Simulation summary

Ni2GaBi(010) surface (Pmc21), 12.0-Å-thick slab | RPBE | vacuum work function 3.86 eV
ordered Ba0.5Sr1.5CuO3 (C2) | DFT (PBE) (remark: doubtful: it includes the strain energy of another functional's geometry) | formation energy -2.02 eV/atom
low cristobalite (SiO2), (001)-oriented surface, 5.3-Å-thick slab | DFT (PBE) | conduction band minimum below the vacuum level 4.73 eV [observed: SiO2 (phase not stated): electron affinity = 0.9 eV]
wurtzite ZnSe(11-20) surface (P63mc), 6.0-Å-thick slab | WC (remark: doubtful: it includes the strain energy of another functional's geometry) | surface energy σ 0.46 J m-2 [observed: ZnSe (F-43m): surface energy = 0.6 J/m² ((110) face, fracture energy, fracture experiments)]
matlockite-type BaFCl (P4/nmm) | DFT-LDA | volume per atom 21.8 Å^3/atom [observed: volume = 23.56 Å³/atom (diffraction)]
ordered Hf0.5Zr0.5 (R-3m) | r2SCAN meta-GGA | mean density of states in a window of roughly ±0.4 eV centred on EF 1.398 states/eV per atom
rutile VO2(001) surface (P42/mnm), 7.0-Å-thick slab | r2SCAN meta-GGA (remark: doubtful) | average distance from each atom to its closest neighbor 1.834 angstrom | extent of the slab's atomic coordinates along the surface normal 5.639 angstrom | min. internuclear distance 1.790 angstrom
MoSeTe (P63mc), As substituting for Se, 1 in 8 | PBE+D3(BJ) | lattice parameter a 3.399 angstrom | lattice constant c 12.91 angstrom | average nearest-neighbor distance at the 3-coordinate dopant site 2.527 angstrom | volume change per atom -1.211 %